Calculated properties

Crystal	Space group	Case	Theory	Mean atomic volume [Å3/atom]	experiment
NaNCO	R3m	-2% biaxial strain in the (11-20) plane	DFT-r2SCAN	13.5	unstrained NaNCO (R3m): volume = 13.93 Å³/atom (diffraction)
rock salt BaSe	-	+1.5% biaxial strain in the (001) plane	MS2	37.3	unstrained BaSe (Fm-3m): volume = 35.94 Å³/atom (diffraction)
zinc blende AlAs	No. 216	-	DFT-PBEsol	23.0	volume = 22.67 Å³/atom (diffraction)
wurtzite InN	-	-1% uniaxial strain along [0001]	PET-OMat-S (machine-learned potential)	16.0	unstrained InN (P63mc): volume = 15.39 Å³/atom (diffraction)
gallium aluminum nitride (Ga2AlN3)	No. 119	+1% biaxial strain in the (001) plane	PET-MAD-S 1.6 (machine-learned potential)	11.2	-
hexagonal B2Re	-	-1% uniaxial strain along [0001]	DFT-PBEsol	8.9	unstrained B2Re (P63/mmc): volume = 9.08 Å³/atom (diffraction)
intermetallic TiTaAl2	No. 123	-	DFT-r2SCAN	16.3	-
alpha-GeTe	R3m	+2% biaxial strain in the (0001) plane	DFT-r2SCAN	28.5	unstrained GeTe (Fm-3m): volume = 27.16 Å³/atom (diffraction)
lithium zinc germanide (LiZnGe)	No. 186	-	PBE+D3(BJ)	15.7	LiZnGe (P-6m2): volume = 16.49 Å³/atom (diffraction)
wurtzite CSi	-	-1.5% biaxial strain in the (0001) plane	GFN1-xTB (tight binding)	11.0	unstrained CSi (P63mc): volume = 10.34 Å³/atom (diffraction)
γ-TiAl	P4/mmm	at 15 GPa	MACE-MPA-0 (machine-learned potential)	14.7	-
intermetallic Ca2Bi	No. 139	-	PET-OMAD-S (machine-learned potential)	32.0	volume = 30.71 Å³/atom (diffraction)
tetragonal H2Ti	-	at 5 GPa	DFT-r2SCAN	6.9	H2Ti (I4/mmm) at ambient pressure: volume = 7.25 Å³/atom (diffraction)
intermetallic IrCu	No. 123	-	MACE-MPA-0 (machine-learned potential)	13.3	-
pyrite-type RuSe2	-	-	DFT-PBEsol	17.3	volume = 17.42 Å³/atom (diffraction)
HfCo2Si2	I4/mmm	-	DFT (LDA)	12.6	-